We ran SevenNet-l3i5 (machine-learned potential) on Ni₃Sb (Pm3̄m) and found that its average volume per atom is 12.9 Å3/atom. In experiments on Ni3Sb (Pmmn), the volume is 13.02 Å³/atom (diffraction).